[MEAM (force field)] FeCo9 [P-6m2], +3% uniaxial strain along [1-100]: average volume per atom = 11.3 Å³/atom
[GGA-PBE] Ta3AlC2 [P63/mmc]: average volume per atom = 13.2 Å³/atom; vs experiment: volume 13.32 Å³/atom (293 K, diffraction)
[LDA] hexagonal zinc telluride [P6_3mc]: average volume per atom = 27.9 Å³/atom; vs experiment: volume 27.59 Å³/atom (diffraction)
[PET-OMAD-S (machine-learned potential)] Al2BP3 [C222_1], C2221 ordering: average volume per atom = 17.0 Å³/atom
[LDA] B2AlN3 [P3m1]: average volume per atom = 7.2 Å³/atom
[GGA-PBE] Sc4YAl2N7 [R3m], at a pressure of 16 GPa: average volume per atom = 10.4 Å³/atom
[PET-OMat-S (machine-learned potential)] TiHf2NbO8 [Cmm2]: average volume per atom = 12.1 Å³/atom
[GGA-PBEsol] Hf3Ni2Si3 [Cmcm], +3.6% biaxial strain in the (100) plane: average volume per atom = 15.5 Å³/atom; vs experiment: unstrained Hf3Ni2Si3 (Cmcm): volume 15.35 Å³/atom (diffraction)
[GGA-PBEsol] ZrMoN2 [P-6m2]: average volume per atom = 12.6 Å³/atom
[PBE+D3(BJ)] In2Ga2SSe3 [R3m], (0001) in-plane biaxial strain of +1.6%: average volume per atom = 26.5 Å³/atom
[PBEsol+U] Pb2SnTiO6 [R3m]: average volume per atom = 13.1 Å³/atom
[GGA-PBE] LaScH6 [R-3m]: average volume per atom = 8.8 Å³/atom
[GGA-PBE] Cd2ZnTe3 [Cmc21], -1% biaxial strain in the (010) plane: average volume per atom = 34.0 Å³/atom
[PET-MAD-S 1.6 (machine-learned potential)] Ge5Si3 [P3m1]: average volume per atom = 21.8 Å³/atom
[rVV10] AgCdSb3 [I4mm]: average volume per atom = 27.4 Å³/atom
[GGA-PBEsol] KLiBi2O6 [R3]: average volume per atom = 13.7 Å³/atom
[GGA-PBEsol] NiSi [P63/mmc], started as NiAs type: average volume per atom = 12.5 Å³/atom; vs experiment: NiSi (Pnma): volume 12.09 Å³/atom (diffraction)
[GGA-PBEsol] TiTaVSi6 [P2]: average volume per atom = 13.6 Å³/atom
[GGA-PBEsol] Pd6Ge2Si [P-6]: average volume per atom = 14.5 Å³/atom
[GGA-PBEsol] Ni6AuCu2Sn3 [Immm], (100) in-plane biaxial strain of +2%: average volume per atom = 13.6 Å³/atom
[GGA-PBEsol] hcp palladium [P6_3/mmc]: average volume per atom = 14.6 Å³/atom; vs experiment: Pd (Fm-3m): volume 14.71 Å³/atom (diffraction)
[PBE+D3(BJ)] lithium hydrosulfide [Pmc2_1], [010] axis strained uniaxially by -2%: average volume per atom = 14.7 Å³/atom; vs experiment: unstrained LiHS (Pmc21): volume 15.81 Å³/atom (diffraction)
[SCAN] hcp silver: average volume per atom = 17.1 Å³/atom; vs experiment: volume 17.81 Å³/atom (diffraction)
[MACE-MPA-0+D3(BJ) (machine-learned potential)] Sr2HfPbO6 [Fm-3m]: average volume per atom = 14.6 Å³/atom